Computed values

HSE06@PBE predicts that GaAlO3 in No. 155 (+1% (0001) biaxial strain) has a theoretical band gap of 5.61 eV. Experimentally, GaAlO3 (alloy, R-3c) has a band gap of 6.45 eV (film, XPS energy-loss onset).

rSCAN gives luzonite Ga3AlAs4 a theoretical band gap of 1.22 eV. Experimentally, Ga0.75Al0.25As (alloy, F-43m) has a band gap of 1.81 eV (film, 300 K, direct, reflectivity).

PBE gives Ba3ZrTi2O9 in No. 25 ([010] axis strained uniaxially by -1.6%) a theoretical band gap of 2.15 eV.

PBE0@PBE gives Y3BiO4Se2 in No. 38 (+1% (010) biaxial strain) (remark: doubtful: the k-points may have missed a band edge, or a crossing of bands) a theoretical band gap of 3.28 eV.

HSE06@PBE predicts that Ga6AlN7 in C2/m (+1% biaxial strain in the (100) plane, other dimensions held) has a theoretical band gap of 1.65 eV.

revPBE predicts that Ba2TiSnO6 in No. 25 has a theoretical band gap of 1.54 eV.

WC predicts that Sn3GeO8 in No. 65 ([001] axis strained uniaxially by -3%) has a theoretical band gap of 0.77 eV.

PBE predicts that TaNbP2O10 in Pm has a theoretical band gap of 2.53 eV.

mBJ predicts that InAl3P4 in R3m (+1.5% biaxial strain in the (10-10) plane, other dimensions held) has a theoretical band gap of 1.90 eV.

PBE gives Fe in I4/mmm (+2.25% shear strain between [100] and [001]) a theoretical band gap of 0.00 eV. In experiments on unstrained Fe (Im-3m), the band gap is 0 eV (a metal, no gap).

HSE06+D3(BJ) gives InGaAs2 in P3m1 a theoretical band gap of 0.45 eV. In experiments on Ga0.5In0.5As (alloy, F-43m), the band gap is 0.81 eV.

HSE06@PBE gives K4InTaCl12 in No. 166 (-1.5% (0001) biaxial strain) a theoretical band gap of 3.08 eV.

HSE06@PBE gives Na2SeO in No. 187 (at 5 GPa) a theoretical band gap of 1.23 eV.

PBEsol gives TaNbCN in R3m (+6.75% shear strain between [1-100] and [0001]) a theoretical band gap of 0.00 eV.

PBEsol gives PdPtSbI in No. 156 a theoretical band gap of 0.00 eV.

HSE06@PBE predicts that a sheet of GeSb2S2Te2 (+0.8% equibiaxial in-plane strain) has a theoretical band gap of 1.31 eV.

GW (G0W0 from PBE) gives Al3As2Sb in P3m1 (+1% biaxial strain in the (0001) plane) a theoretical band gap of 1.13 eV.

optB88-vdW gives ReWMo2S8 in P-6m2 a theoretical band gap of 0.00 eV.

LDA gives NaZnAs in P4/nmm a theoretical band gap of 0.57 eV.

r2SCAN+rVV10 predicts that SnTe in R3m has a theoretical band gap of 0.28 eV. In experiments on SnTe (phase not stated), the band gap is 0.3 eV (4.2 K, direct, band order inverted at L).

PBE gives LuYPCl in No. 160 a theoretical band gap of 0.00 eV.

PBE gives a sheet of SnSe2 (-1.2% uniaxial strain in its plane, at right angles to a shortest lattice vector) a theoretical band gap of 0.68 eV.

PBE predicts that In2ScAlN4 in No. 6 has a theoretical band gap of 1.06 eV.

WC gives CaCd2As2 in P-3m1 (+3% biaxial strain in the (0001) plane, other dimensions held) (remark: doubtful: so small a gap may close between the k-points) a theoretical band gap of 0.09 eV.